First-principles data

rhombohedral In₄Al₄NAs₇ (R3m, no. 160) was studied in DFT (r2SCAN), where its lowest optical phonon at the zone centre (negative if imaginary) equals 27.36 cm⁻¹. zircon LuVO₄ was studied in SevenNet-0+D3(BJ) (machine-learned potential) (remark: without LO-TO splitting), where its top optical phonon equals 888 cm⁻¹. Experimentally, it has a highest zone-centre phonon of 900 cm⁻¹ (single crystal, polarized micro-Raman spectroscopy). orthorhombic tin vanadium germanide SnVGe₂ (Pmc2₁, no. 26) was studied in DFT (PBEsol), where its energy of formation equals 0.23 eV per atom. Within DFT (r2SCAN), tetragonal magnesium silver phosphide MgAg₄P₂ (P4₂/mnm, no. 136) is found to have a lowest optical phonon at the zone centre (negative if imaginary) of -73.93 cm⁻¹. Within DFT (PBEsol), monoclinic beryllium cadmium zinc selenide BeCdZn₂Se₄ (Cm, no. 8) is found to have a lowest optical phonon at the zone centre (negative if imaginary) of 44.41 cm⁻¹, a mean electronic relative permittivity of 7.183 and a long-wavelength refractive index (mean over directions) of 2.680. monoclinic cesium calcium cadmium sulfide Cs₂CaCd₂S₄ (C2/m, no. 12) (under uniaxial strain of -2.4% in the [100] direction) was studied in MACE-MPA-0 (machine-learned potential), where its volume equals 29.9 Å³ per atom. Within SCAN, CuAl4 (I4/mmm) is found to have a density of states within about 0.2 eV of the Fermi level of 0.326 states/eV per atom. hexagonal scandium oxide Sc₂O (P6₃mc, no. 186) was studied in r²SCAN+D3(BJ), where its volume equals 15.3 Å³ per atom.